ordered In0.25Al0.75As [Cc]
functional: DFT (PBEsol)
mean distance from In to its 4 nearest neighbours: 2.605 Å

boron nitride [P-6m2], sheet, 5 monolayers
functional: HSE06@PBE
ionization potential: 6.59 eV

silica [Pna21]
functional: Vashishta (force field)
volume: 14.1 Å³/atom
lab value: SiO2 (P3221): volume 12.58 Å³/atom (298 K, diffraction)

KCu3O2 (potassium copper oxide) [R-3m], neutral V_O center, periodic cell with 24 atoms
functional: PBE+D4
calculated widest gap near the Fermi level: 1.266 eV
calculated gap between filled and empty levels: 1.266 eV

orthorhombic tungsten phosphide(001) slab, thickness t = 9.3 Å
functional: DFT (PBEsol)
surface energy: 2.47 J/m2

VWSi4 (vanadium tungsten silicide) [Cmmm], (010) slab, thickness t = 11.7 Å
functional: DFT (PBE)
density of states within about 0.2 eV of the Fermi level: 0.583 states/eV per atom

ordered In0.5Ga0.25Al0.25As [Cm]
functional: DFT-LDA
volume: 24.9 Å³/atom

ordered Sn0.875Si0.125 [P-43m]
functional: GFN1-xTB (tight binding)
volume: 32.5 Å³/atom

ordered Ge0.5Si0.5O2 [P21]
functional: r2SCAN meta-GGA
lattice constant a: 4.951 Å
lattice constant b: 8.369 Å
lattice constant c: 5.095 Å
density: 2.962 g/cm³
mean distance to the nearest neighbour: 1.632 Å
β of the conventional cell: 119.0 °

cubic aluminum phosphide
functional: DFT (PBE)
calculated widest gap near the Fermi level: 1.585 eV
calculated gap between filled and empty levels: 1.585 eV
lab value: band gap 2.45 eV (300 K, indirect absorption edge)

Hg4TeSe3 [P-43m]
functional: r²SCAN+D3(BJ)-ATM
highest zone-centre vibration of the computed cell: 162.0 cm⁻¹
energy of mixing from HgTe and HgSe in the F-43m structure: 8.453 meV/atom

cesium hexabromoselenate [Fm-3m], Sr_Cs center, 1/8 substitution
functional: r2SCAN meta-GGA
remark: doubtful
substitution energy: -0.89 eV